formula & symmetry & method & remark & ΔEf [eV atom⁻¹] & expt. \\
\hline
γ-TiAl & P4/mmm, no. 123 & SCAN & doubtful: it includes the strain energy of another functional's geometry & -0.45 & formation enthalpy -72.7 kJ/mol, or -0.377 eV per atom \\
trigonal Pt₂Co₃AgAl₆ & P-3m1, no. 164 & GGA-PBEsol & doubtful: it includes the strain energy of another functional's geometry & -0.57 & - \\
NbSnS2Se2 & P3m1 & rev-vdW-DF2 & - & -0.57 & - \\
L21 NiCo₂Ge & - & MACE-MPA-0 (machine-learned potential) & - & -0.09 & - \\
La2CdSi & Amm2 & GGA-PBE & - & -0.46 & - \\
Rb5CuSe3 & P-62m & GGA-PBE & - & -0.83 & - \\
trigonal Fe₃Co₁₀Mn & P3m1, no. 156 & r²SCAN & doubtful: it includes the strain energy of another functional's geometry & 0.13 & - \\
BeTe & F-43m & GGA-PBEsol & - & -0.35 & - \\
trigonal In₅AlP₃As₃ & P3m1, no. 156 & PET-OMAD-S (machine-learned potential) & - & -0.23 & - \\
monoclinic MoSeTe & Pm, no. 6 & GGA-PBEsol & doubtful: it includes the strain energy of another functional's geometry & -0.38 & - \\
trigonal CoNiGe & P3m1, no. 156 & LDA & doubtful: it includes the strain energy of another functional's geometry & -0.27 & - \\
monoclinic PdSeO₄ & C2/c, no. 15 & TPSS & doubtful: it includes the strain energy of another functional's geometry & -0.43 & - \\
tetragonal NaPb₂LaTi₄O₁₂ & P-42m, no. 111 & vdW-DF-C09 & doubtful: it includes the strain energy of another functional's geometry & -3.08 & - \\
trigonal InGaP₂ & P3m1, no. 156 & PET-MAD-S 1.6 (machine-learned potential) & - & -0.40 & - \\
monoclinic Sn₃CdSe₄ & C2/m, no. 12 & rev-vdW-DF2 & - & -0.43 & - \\
orthorhombic Pd₂InAs & Pmn2₁, no. 31 & MS2 & doubtful: it includes the strain energy of another functional's geometry & -0.48 & - \\
monoclinic PtPd₂NiGe₄ & Pm, no. 6 & GGA-PBE & - & -0.41 & - \\
tetragonal Ge₃SSe₂ & I4/mmm, no. 139 & GGA-PBEsol & - & -0.24 & - \\
In2NP & P-3m1 & GGA-PBEsol & - & 0.34 & - \\
tetragonal HoOs₂Sn₂ & I4/mmm, no. 139 & r²SCAN+rVV10 & doubtful: it includes the strain energy of another functional's geometry & 0.02 & - \\
2H-WS2 & P63/mmc & WC & doubtful: it includes the strain energy of another functional's geometry & -0.91 & formation enthalpy -259.4 kJ/mol (C7, 298.15 K) \\
tetragonal ZrSnSe₄ & I-4, no. 82 & LDA & - & -0.56 & - \\
cubic Mg₂AuGe & F-43m, no. 216 & PET-OMat-S (machine-learned potential) & - & -0.13 & - \\
orthorhombic TaNbP₂ & Imm2, no. 44 & PET-MAD-S 1.6 (machine-learned potential) & - & -1.06 & - \\